First-principles data

1. PdBaO₃ (P6₃mc, No. 186), +2.4% [112̄0] uniaxial strain, lateral dimensions fixed: DFT-r2SCAN static k value 15
2. NbBiBa₂O₆ (R3̄, No. 148), +1% isotropic strain within the (0001) plane: DFT-PBEsol static k value 281
3. Li2CaMgBr4Cl2 (P1), +1% uniaxial strain along [010]: DFT-r2SCAN static k value 9
4. MgGa2Te4 (I-4): DFT-PBEsol static k value 12
5. GaBiSeO₆ (P312, No. 149): DFT-r2SCAN static k value 29
6. zircon-type ZrSiO₄: r²SCAN+D3(BJ) static k value 12; vs observed: static permittivity 12 (zircon, 293 K)
7. Nb₂O₅ (C2/m, No. 12), -0.8% [100] uniaxial strain: DFT-PBEsol static k value 30; vs observed: unstrained Nb2O5 (amorphous): static permittivity 40
8. chalcopyrite AgAlS2 (I-42d), at 1.5 GPa: r²SCAN+D3(BJ) static k value 7
9. YLa₃S₆ (P3m1, No. 156), -1% isotropic strain within the (112̄0) plane: DFT-r2SCAN static k value 19
10. Ag₂YLaSr₂Se₆ (Cm, No. 8): DFT-PBEsol (remark: doubtful) static k value 17
11. NiAs-type BaO (P63/mmc): r²SCAN+D3(BJ) static k value 22; vs observed: BaO (Fm-3m): static permittivity 34 (dielectric measurement up to radio frequencies)
12. ZnLiRbSe₂ (I4̄m2, No. 119): DFT-PBEsol static k value 10